Crystal, Space group, System, Method, Remark, Result, experiment
ScCa2TaO6, Pmm2, on the lattice of ScPb2TaO6, PBEsol, doubtful, harmonic mean of the directional hole effective masses 1.554 m_e, -
S2 Zr1, -, "two-dimensional crystal, +1.5% in-plane biaxial strain", HSE06@PBE, -, theoretical band gap 2.0 eV, -
cubic perovskite LiNbO3, -, -, PBEsol, -, mean atomic volume 12 Å3/atom, "LiNbO3 (R3c): volume 10.62 Å³/atom (293 K, diffraction)"
Co1 Mo1 Si1, "Amm2, #38", [001] axis strained uniaxially by +1%, PET-OMAD-S (machine-learned potential), -, E_strained − E_unstrained 1.380 meV atom⁻¹; uniaxial stress σ (positive in tension) 3.570 GPa, -
Ge1 Mg2 O6 Sn1, "R3, #146", (11-20) in-plane biaxial strain of +2%, PBE, doubtful, harmonic mean of the directional hole effective masses 1.955 m_e, -
Pt1 S1, "P42/mmc, #131", (001) in-plane biaxial strain of +0.75%, PBEsol, -, mean atomic volume 18 Å3/atom, unstrained Pt1 S1 (P42/mmc): volume 18.36 Å³/atom (diffraction)
Al3 As2 P1, "Imm2, #44", -, PET-MAD-S 1.6 (machine-learned potential), -, isotropic shear modulus μ (Hill approximation) 42.32 GPa; Hill-averaged Young's modulus 106.0 GPa; Poisson's ratio (Hill) 0.252; Vickers hardness (empirical model) 6.390 GPa; polycrystalline longitudinal sound velocity 6.239 km/s; transverse elastic wave velocity in the polycrystal 3.593 km/s, -
SnCdO2, Cm, -, SevenNet-0+D3(BJ) (machine-learned potential), -, mean atomic volume 18 Å3/atom, -
Li2 Nb1 O6 Ta1, "R3, #146", (11-20) in-plane biaxial strain of +2.25%, PBEsol, -, unit-cell parameter c 14.10 Å; volumetric mass density 5.878 g/cc; mean nearest-neighbour distance 1.930 Å; d_min(Nb–first shell) 1.882 Å; distance from niobium to the furthest atom in its first coordination sphere 2.164 Å; strain component in the direction normal to (11-20) -1.358 %, -
Mo1 S1 Se3 Ti1, "P3m1, #156", keeping the TaMoSSe3 lattice, rev-vdW-DF2, doubtful, DOS within ~0.2 eV of EF 0.189 states/eV per atom, -
Bi1 In5 Sb4, "R3m, #160", (0001) in-plane biaxial strain of +0.8%, PBE+D3(BJ), -, mean atomic volume 36 Å3/atom, -
ScBi2FeO6, R3, -1% biaxial strain in the (0001) plane, PBEsol+U, -, mean atomic volume 13 Å3/atom, -
C5 Si4 Sn1, "P3m1, #156", -, GFN1-xTB (tight binding), -, conduction-band effective mass 0.75 m_e, -
γ-TiAl, P4/mmm, -, PBEsol, doubtful: it includes the strain energy of another functional's geometry, total energy with respect to the CuPt structure type -223.6 meV atom⁻¹, -
C2 Si1 Sn1, "P63mc, #186", (0001) in-plane biaxial strain of -0.8%, PBEsol, -, mean atomic volume 13 Å3/atom, -
Ge1 N4 Si2, "Imma, #74", (001) in-plane biaxial strain of -2.4%, PBE+D3, -, theoretical Eg (direct) 1.812 eV, -